Q: What does DFT (r2SCAN) give for the 155Gd Mössbauer spectrum of GdAg2O4 in C2/c?
A: The isomer shift against a source in SmPd3 (Gd) is 0.54 mm/s, the quadrupole coupling (Gd) is 1.04 mm/s, the field gradient Vzz (Gd) is 2.37 ×10²¹ V/m² and the field gradient's asymmetry (Gd) is 0.05.

Task: estimate the DFT (r2SCAN) result for CaPt3Al2 in P6/mmm (remark: metallic, and in good metals electrons carry most of the heat).
Answer: bulk over shear modulus 1.81, longitudinal sound speed 4.89 km/s, transverse sound speed 2.76 km/s, mean sound speed 3.07 km/s, Debye temperature 351 K and minimum lattice thermal conductivity 0.86 W/(m K)

Q: What does r2SCAN+rVV10 shifted to the HSE06 gap give for Cs5Am2S4ICl8 in Immm?
A: The refractive index at long wavelengths is 2.17, the electronic permittivity is 4.71, the refractive index at 589 nm is 1.69, the birefringence at long wavelengths is 0.311, the birefringence at 589 nm is 0.539 and the onset of direct absorption at 1 per μm is 0.95 eV.

Task: estimate the DFT (r2SCAN) result for TlOsF6 in R-3m.
Answer: electrons per atom (filled shells, Tl 6s) 2.0, band centre from the valence band top (filled shells, Tl 6s) -2.48 eV, electrons per atom (filled shells, Tl 6p) 0.3, band centre from the valence band top (filled shells, Tl 6p) -4.00 eV, electrons per atom (filled shells, Os 5d) 5.0 and band centre from the valence band top (filled shells, Os 5d) -4.38 eV

Task: estimate the DFT (r2SCAN) result for RbPuSbO6 in Imma.
Answer: mean electron effective mass 1.90 m_e

Q: What does DFT (r2SCAN) give for Hf2GeC MAX phase?
A: The states at the Fermi level per eV per atom of its element (Hf 5d) is 0.51, the states at the Fermi level per eV per atom of its element (Ge 4s) is 0.014, the states at the Fermi level per eV per atom of its element (Ge 4p) is 0.25 and the states at the Fermi level per eV per atom of its element (C 2p) is 0.051.

Task: estimate the DFT (r2SCAN) result for Pd6CuSn2 in P42/mnm.
Answer: field gradient Vzz (Cu) 1.48 ×10²¹ V/m², field gradient's asymmetry (Cu) 0.49, quadrupole coupling size (Cu) 7.87 MHz, highest NQR line (Cu) 4.09 MHz, field gradient Vzz (Sn) -4.02 ×10²¹ V/m² and field gradient's asymmetry (Sn) 0.07

Q: What does DFT (r2SCAN) give for NiPdCuSn in F-43m?
A: The interband ε2 (0.5 eV) is 8.3, the interband ε2 (0.75 eV) is 3.0, the interband ε2 (1 eV) is 3.2, the interband ε2 (1.25 eV) is 8.1, the interband ε2 (1.5 eV) is 10 and the interband ε2 (2 eV) is 10.

Q: What does r2SCAN+SOC give for Mg2I3Br in C2/m?
A: The valence spin splitting is 0.00 meV, the valence spin splitting coefficient α is 0.00 eV Å, the conduction spin splitting is 0.00 meV and the conduction spin splitting coefficient α is 0.00 eV Å.

Measurements on CuZn2InS4 (sphalerite, cation-disordered, F-43m) find a Debye temperature of 296 K (ceramic, calorimetric, heat capacity).
Task: estimate the DFT (r2SCAN) result for stannite CuZn2InS4.
Answer: bulk over shear modulus 2.43, longitudinal sound speed 5.15 km/s, transverse sound speed 2.65 km/s, mean sound speed 2.97 km/s, Debye temperature 324 K and minimum lattice thermal conductivity 0.78 W/(m K)

Q: What does r2SCAN+rVV10 give for K2RaSnTe4 in I-42m?
A: The band centre from the valence band top (filled shells, Te 5s) is -10.07 eV, the electrons per atom (filled shells, Te 5p) is 4.9 and the band centre from the valence band top (filled shells, Te 5p) is -1.38 eV.

Q: What does DFT (r2SCAN) give for Ba2IrPdAl4 in Amm2?
A: The width of hyperbolic range is 0.00 eV and the mean interband ε2 from 800 to 2500 nm is 33.

Task: estimate the hybrid DFT (HSE06) result for MgGaTe3 in P21/m.
Answer: calculated band gap with spin-orbit coupling 0.00 eV

Q: What does r2SCAN+SOC give for BaCaGeS4 in P21/m?
A: The valence spin splitting is 0.00 meV, the valence spin splitting coefficient α is 0.00 eV Å, the conduction spin splitting is 0.00 meV and the conduction spin splitting coefficient α is 0.00 eV Å.

Q: What does DFT (r2SCAN) give for double perovskite Ca2MgTeO6?
A: The bulk over shear modulus is 1.71, the longitudinal sound speed is 7.32 km/s, the transverse sound speed is 4.20 km/s, the mean sound speed is 4.66 km/s, the Debye temperature is 612 K and the minimum lattice thermal conductivity is 1.7 W/(m K).

Task: estimate the r2SCAN shifted to the HSE06 gap+SOC result for Sr2PbCl6 in P42/mnm.
Answer: onset of direct absorption at 1 per μm 4.63 eV, calculated onset above band gap 0.00 eV, onset of direct absorption at 10 per μm 4.63 eV, direct absorption at 589 nm 0.00 per μm and efficiency of an ideal solar cell 0.5 μm thick by direct absorption 0.0 %